DFT results

Formula	Symmetry	Case	lab value	Functional	Result
EuKS$_{4}$Si	P2$_{1}$, #4	-	volume = 24.64 Å³/atom (170 K, diffraction)	r²SCANh	volume 25.7 Å³ per atom
tetragonal zircon BiO$_{4}$V	I4$_{1}$/amd, #141	-	volume = 14.63 Å³/atom (diffraction)	vdW-DF2	volume 15.4 Å³ per atom
GdS$_{3}$Sc	Pnma, #62	-	-	revPBE	spin moment of Gd 6.90 μB
CsHgSe$_{3}$Y	Cmcm, #63	geometry optimized at the r²SCAN+rVV10 level	band gap = 2.54 eV (orthorhombic, single crystal, (001) face, measured on (001) crystal face)	CAM-B3LYP	computed band gap 4.87 eV
Ni2SiO4	Fd-3m	-	-	optB88-vdW	computed band gap 1.24 eV
B$_{6}$Ba	Pm$\bar{3}$m, #221	-	a = 4.271 Å (CaB6 type, 300 K, X-ray diffraction)	SCAN	lattice constant a 4.257 Å
In$_{4}$P$_{6}$S$_{18}$	P2$_{1}$/c, #14	-	volume = 22.39 Å³/atom (diffraction)	PBE0	volume 25.4 Å³ per atom
Cs2In2(Te4O10)(TeO3)2	P-1	-	-	DFT (PBEsol)	computed least direct gap 3.00 eV